Calculated properties

Calculations on Pb [Fd-3m] (at 1.5 GPa) with r²SCAN+rVV10 yield a compression modulus of 39 GPa. In experiments on Pb (Fm-3m) at ambient pressure, the bulk modulus is 43 GPa (298 K, isothermal).
With PBEsol, we obtain for SnSi2 [P3m1] a compression modulus of 68 GPa.
Calculations on CuZnO2 [R3m, #160] with MACE-MPA-0 (machine-learned potential) yield a compression modulus of 119 GPa.
Calculations on NbW6 [Fmmm, #69] with GFN1-xTB (tight binding) yield a compression modulus of 281 GPa.
With PBE, we obtain for ordered Al1.5Ga0.5Se3 [R3, #146] a compression modulus of 71 GPa.
Calculations on h-ScN [P63/mmc] (started as wurtzite) with PET-OMAD-S (machine-learned potential) yield a compression modulus of 163 GPa. Measurements on ScN (Fm-3m) find a bulk modulus of 221 GPa (powder, synchrotron XRD in a diamond anvil cell to 53.9 GPa).
Calculations on NbAs2 [Pa-3] with PET-MAD-S 1.6 (machine-learned potential) (remark: doubtful: the cell is unstable against strain in DFT) yield a compression modulus of 113 GPa.
With PBE, we obtain for rock-salt TiN [Fm-3m] a compression modulus of 276 GPa. In the lab, TiN (Fm-3m) shows a bulk modulus of 270 GPa (polycrystal, 298 K).
Calculations on ordered Ge0.75Si0.25 [P-4m2, #115] with MACE-MPA-0 (machine-learned potential) yield a compression modulus of 76 GPa.
Calculations on ordered Hg0.5Zn0.5S [P3m1, #156] with LDA yield a compression modulus of 73 GPa.
With PET-MAD-S 1.6 (machine-learned potential), we obtain for TiNbAl4 [Amm2, #38] a compression modulus of 114 GPa.
With PBEsol, we obtain for YF3 [Pm-3m, #221] a compression modulus of 78 GPa.
With SevenNet-l3i5 (machine-learned potential), we obtain for Cu2Mn2AsP [P4mm] (remark: not the ground state) a compression modulus of 85 GPa.
Calculations on ScNiP [F-43m, #216] with MACE-MPA-0 (machine-learned potential) yield a compression modulus of 139 GPa.
Calculations on wurtzite LiCl with PBE+D3(BJ) yield a compression modulus of 27 GPa. When LiCl (rocksalt, Fm-3m) is measured, the bulk modulus is 29.8 GPa (293 K).
Calculations on Ba3TiSn2O9 [P-3m1, #164] with SevenNet-l3i5 (machine-learned potential) yield a compression modulus of 147 GPa.
With PBE+D3(BJ), we obtain for SnPtS4 [P3m1, #156] a compression modulus of 44 GPa.
With MACE-MPA-0 (machine-learned potential), we obtain for ordered Sn0.625Si0.375 [P3m1, #156] a compression modulus of 53 GPa.
With PBE+D3, we obtain for LiAgIn2Te4 [I-4, #82] a compression modulus of 35 GPa.
With SevenNet-0 (machine-learned potential), we obtain for monoclinic NaOH a compression modulus of 21 GPa.
Calculations on Cr3NbN4 [P4/mmm, #123] with MACE-MPA-0 (machine-learned potential) yield a compression modulus of 170 GPa.
With PBE+D3(BJ), we obtain for CdI2-type HfSe2 a compression modulus of 37 GPa.
Calculations on Ga3Al2N3As2 [R3m, #160] with MACE-MPA-0 (machine-learned potential) yield a compression modulus of 93 GPa.
With SevenNet-0 (machine-learned potential), we obtain for ordered Sc0.25Ga0.75N [Pm-3m, #221] a compression modulus of 222 GPa.